Calculated properties

formula, symmetry, case, measured, functional, calculated band gap [eV]
PbB₂O₄, No. 66, -, -, DD-r²SCANH, 4.53
Pb₃Hg₅Se₈, No. 156, fixed Pb₃Hg₅S₈ cell, -, hybrid DFT (HSE06), 0.67
SnSSe, Pm, -, "SnSSe (alloy, P-3m1): band gap 1.59 eV (nanostructure, diffuse reflectance)", HSEsol, 1.37
Rb₃ReH₆, No. 225, fixed Cs₃ReH₆ cell, -, SCAN+rVV10, 0.00
Pb₂Se₃, No. 15, fixed Pb₂Te₃ cell, -, M06-SX, 1.37
MgGeO₃, No. 11, at p = 1 GPa, "MgGeO3 (Pbca) at ambient pressure: optical gap 5.68 eV (polycrystal, 295 K, diffuse reflectance)", OFR2, 3.37
monoclinic tetrathiafulvalene (C₆H₄S₄), -, -, -, CAM-B3LYP, 5.17
SrCu6F8, R-3, -, -, TM, 0.33
Cu₂CdSiS₃Te, No. 8, -, -, hybrid DFT (HSE06), 1.74
rocksalt TiC, No. 225, -0.5% strain applied along the [110] axis, -, PBEsol+DMFT, 0.00
C₃H₆N₁₀O₃, No. 1, at p = 2 GPa, -, DD-r²SCANH, 3.14
C₁₈H₈Se₄, No. 14, fixed C₁₈H₈S₄ cell, -, rVV10, 1.46
CrRh₂, No. 62, -, -, TM, 0.00
PbCdSnSe₃, No. 44, -, -, hybrid DFT (HSE06), 0.36
CuPN2, I-42d, -0.8% biaxial strain in the (100) plane, -, GLLB-SC, 3.93
wurtzite-stannite Cu2CdGeS4, Pmn21, +1% biaxial strain in the (010) plane, "unstrained Cu2CdGeS4 (orthorhombic wurtzite-like, Pmn21): band gap 2.05 eV (quoted from earlier experiment)", CAM-B3LYP, 4.51
Al4CO4, Cmc21, -, -, r²SCANh, 5.07
Tl₂SnSe₃, No. 2, -, Tl2SnSe3 (Pnma): band gap 1.3 eV, optB88-vdW, 0.65
Cu₂HgTiSeTe₃, No. 8, -, -, rev-vdW-DF2, 0.00
C₁₆H₈Te₃, No. 19, -, -, DFT (LDA), 1.84
Pb₂ZnF₆, No. 139, fixed Ba₂ZnF₆ cell, -, DD-r²SCANH, 6.81
M'-YTaO₄, -, sheared by +2.4% between the [100] and [010] axes, "YTaO4 (P2/c): optical gap 5.1 eV (at an unstated temperature, from absorption and luminescence, on a powder)", sX-LDA, 5.36
K₂Sb₂SSe₃, No. 1, -, -, HSE12s, 1.93
ordered W₀.₅Mo₀.₅O₃, No. 65, -, -, PBE0@PBE, 2.46